Calculated properties

Formula	Space group	Case	experimental value	Method	Remark	V/N [Å³/atom]
B1 scandium phosphide	-	-	volume 18.74 Å³/atom (diffraction)	GGA-PBEsol	-	18.1
rock-salt germanium selenide	Fm-3m, No. 225	-	GeSe (Pnma): volume 22.91 Å³/atom (diffraction)	r²SCAN	-	22.2
HgZn2SeTe2	P3m1, No. 156	-2.4% (0001) biaxial strain	-	GGA-PBEsol	-	27.3
CdZnTe2	R3m, No. 160	-	-	vdW-DF-C09	-	32.0
manganese disulfide	Pnma, No. 62	+1.6% (001) biaxial strain	unstrained MnS2 (Pa-3): volume 18.76 Å³/atom (diffraction)	PET-OMat-S (machine-learned potential)	doubtful: it relaxed to a cell whose proportions differ from the given one's by over 8%	17.6
Al2AsSb	P3m1, No. 156	-2% (0001) biaxial strain	-	r²SCAN	-	25.3
InGaAl2N4	P-42m	at 2.5 GPa	-	MACE-MPA-0+D3(BJ) (machine-learned potential)	-	11.7
SiGe	C2/m	-	-	r²SCAN	-	21.3
molybdenum mononitride	P63/mmc, No. 194	-	MoN (P63mc): volume 10.01 Å³/atom (diffraction)	r²SCAN	-	10.0
Pb8Cd2S5Te5	Cm, No. 8	-	-	SevenNet-0 (machine-learned potential)	-	30.7
TiTaAlC	P-6m2, No. 187	under 8 GPa	-	MACE-MPA-0 (machine-learned potential)	-	13.6
Au2Bi	Fd-3m	-	volume 20.87 Å³/atom (diffraction)	PET-OMAD-S (machine-learned potential)	-	20.8
δ-tungsten mononitride	-	+3% (0001) biaxial strain	unstrained WN (P-6m2): volume 10.23 Å³/atom (diffraction)	LDA	-	10.3
In5GaN6	P31m, No. 157	+3% [1-100] uniaxial strain	-	GFN1-xTB (tight binding)	-	16.7
Sc3AlN4	Cmmm, No. 65	-	-	MACE-MPA-0+D3(BJ) (machine-learned potential)	-	10.5
zinc-blende gallium nitride	F-43m, No. 216	+1% (001) biaxial strain	unstrained GaN (P63mc): volume 11.52 Å³/atom (diffraction)	GGA-PBEsol	-	11.5
BaSrTa2O6	Amm2, No. 38	-	-	PET-OMat-S (machine-learned potential)	-	13.7
mercury sulfide	P63mc, No. 186	+2.25% (0001) biaxial strain	unstrained HgS (F-43m): volume 25.05 Å³/atom (diffraction)	PBEsol+D3(BJ)	-	25.3
WMoIrO9	P4mm, No. 99	-	-	GGA-PBEsol	-	13.4
MgInAlO4	Imma, No. 74	+1% [001] uniaxial strain	-	BLYP	-	12.1
Pb3ZnSe4	R-3m	at 6 GPa	-	CHGNet 0.3.0 (machine-learned potential)	doubtful: it relaxed to a cell whose proportions differ from the given one's by over 8%	24.3
LiAgGa2O4	P3m1, No. 156	-	-	GGA-PBEsol	-	12.0
Gd2SiWO8	I-4, No. 82	under 8 GPa	-	SevenNet-0+D3(BJ) (machine-learned potential)	-	11.5
Nb3TiC2	Cm	-	-	GGA-PBEsol	-	13.5
Mo	Fm-3m	-	Mo (Im-3m): volume 15.57 Å³/atom (diffraction)	SCAN	-	15.8
Mg2MoN2Cl	P-6m2	-	-	PET-MAD-S 1.6 (machine-learned potential)	-	12.9
cubic perovskite potassium cadmium fluoride	-	-	KCdF3 (Pnma): volume 16.13 Å³/atom (diffraction)	SevenNet-0 (machine-learned potential)	-	17.9
Zr3NiSi4	Pm	-	-	GGA-PBEsol	-	16.2
Re3B	Cmcm	+1% uniaxial strain along [100]	unstrained Re3B (Cmcm): volume 12.21 Å³/atom (diffraction)	r²SCAN	-	12.4
TiVSi4	F222, No. 22	-1% (100) biaxial strain	-	PET-OMAD-S (machine-learned potential)	-	12.9
LiFeN	P63mc, No. 186	-	-	MACE-MPA-0 (machine-learned potential)	doubtful: it relaxed to a cell whose proportions differ from the given one's by over 8%	10.4
TaNb2N3	R32, No. 155	-	-	GGA-PBE	-	10.9